{"compound": "B2 NiMn", "space_group": "Pm-3m", "system": "+4.5% uniaxial strain along [001], other dimensions held", "method": "HSE", "computed energy band gap [eV]": 0.00, "observed": "unstrained NiMn (L1_0, P4/mmm): band gap 0 eV (a metal, no gap)"}
{"compound": "Ga2InAsS3", "space_group": "Cm", "method": "LDA", "computed energy band gap [eV]": 0.49}
{"compound": "copper(I) perrhenate", "space_group": "I-4", "method": "DD-r²SCANH", "computed energy band gap [eV]": 3.62}
{"compound": "Zn4SSe3", "space_group": "P-4m2", "method": "HSE", "computed energy band gap [eV]": 2.33}
{"compound": "CaMg2Bi2", "space_group": "P-3m1", "method": "DSH", "computed energy band gap [eV]": 1.03}
{"compound": "Sr2TlInBr2Cl4", "space_group": "P1", "method": "rMGGAC", "computed energy band gap [eV]": 3.87}
{"compound": "Cd2SiTe4", "space_group": "I-42m", "method": "revM11", "computed energy band gap [eV]": 6.30}
{"compound": "CoNiAl2", "space_group": "P4/mmm", "system": "on the lattice of CoNiZn2", "method": "rSCAN", "computed energy band gap [eV]": 0.00}
{"compound": "Ti2Ag3", "space_group": "C2/m", "method": "r²SCAN", "computed energy band gap [eV]": 0.00}
{"compound": "KNaAu2Te2", "space_group": "P-3m1", "method": "r²SCAN+rVV10", "computed energy band gap [eV]": 0.00}
{"compound": "Sc3HfAl8", "space_group": "P3m1", "method": "HSE", "computed energy band gap [eV]": 0.00}
{"compound": "B2PSb", "space_group": "R3m", "system": "+0.5% uniaxial strain along [0001]", "method": "r²SCAN", "computed energy band gap [eV]": 0.41}
{"compound": "orthorhombic barium disilicide", "system": "+1.6% biaxial strain in the (010) plane", "method": "PBEsol0", "computed energy band gap [eV]": 2.04, "observed": "unstrained BaSi2 (Pnma): band gap 1.24 eV (diffuse reflectance)"}
{"compound": "Na4Be4AsP3", "space_group": "I4mm", "system": "at 3 GPa", "method": "r²SCAN+D4", "computed energy band gap [eV]": 1.91}
{"compound": "B7N4P3", "space_group": "I-4m2", "method": "r²SCAN", "computed energy band gap [eV]": 0.99}
{"compound": "AgCuGa2S2Te2", "space_group": "C2", "system": "on the lattice of AgCuIn2S2Te2", "method": "HISS", "computed energy band gap [eV]": 1.46}
{"compound": "ZrPtS3Te", "space_group": "P3m1", "method": "HISS", "computed energy band gap [eV]": 0.00}
{"compound": "GaBAs2", "space_group": "P3m1", "system": "+2.4% biaxial strain in the (0001) plane", "method": "HSE", "computed energy band gap [eV]": 0.65}
{"compound": "In2HfCl2Br4", "space_group": "C2/m", "method": "GGA-PBEsol", "computed energy band gap [eV]": 2.40}
{"compound": "InPS2Se2", "space_group": "P1", "method": "HSE", "computed energy band gap [eV]": 3.00}
{"compound": "Pt3Cu2", "space_group": "R-3m", "system": "at 4 GPa", "method": "r²SCAN", "computed energy band gap [eV]": 0.00}
{"compound": "Mn6GaSn2Si3", "space_group": "Cmmm", "method": "PBEsol+DMFT", "computed energy band gap [eV]": 0.00}
{"compound": "Ag3AuTeSe", "space_group": "R3", "system": "-1.6% biaxial strain in the (0001) plane", "method": "GGA-PBEsol", "remark": "doubtful: the gap is so narrow that the bands may be crossed or inverted", "computed energy band gap [eV]": 0.04}
{"compound": "Pb3CdSn2Te6", "space_group": "Amm2", "method": "vdW-DF3-opt1", "computed energy band gap [eV]": 0.00}
{"compound": "ilmenite-type zinc metasilicate", "space_group": "R-3", "method": "GW (G0W0@r²SCAN)", "computed energy band gap [eV]": 6.58}
{"compound": "CuZn2AlTe4", "space_group": "I-42m", "method": "PBEsol+U", "computed energy band gap [eV]": 1.54}
{"compound": "Ra3Sr3S2O4", "space_group": "P-1", "method": "DD-r²SCANH", "computed energy band gap [eV]": 4.16}
{"compound": "γ-InSe", "space_group": "R3m", "method": "SOGGA11-X", "computed energy band gap [eV]": 2.54, "observed": "band gap 1.25 eV (γ, single crystal, 298 K, PL peak energy, exfoliated multilayer flake about 20 nm thick, photoluminescence)"}
{"compound": "CsErS2", "space_group": "R-3m", "system": "-1.2% biaxial strain in the (0001) plane", "method": "r²SCAN", "computed energy band gap [eV]": 0.00}
{"compound": "3R-copper aluminum oxide", "system": "+0.8% uniaxial strain along [11-20]", "method": "PBEsol+DMFT", "computed energy band gap [eV]": 4.03}
{"compound": "potassium lanthanum sulfide", "space_group": "R-3m", "system": "+1.5% uniaxial strain along [1-100]", "method": "HSE", "computed energy band gap [eV]": 3.52, "observed": "KLaS2 (R-3m): band gap 3.82 eV (doped, band edge in photoluminescence excitation)"}
{"compound": "PtNi3O6", "space_group": "R3", "system": "+1% biaxial strain in the (0001) plane", "method": "HSE", "computed energy band gap [eV]": 1.80}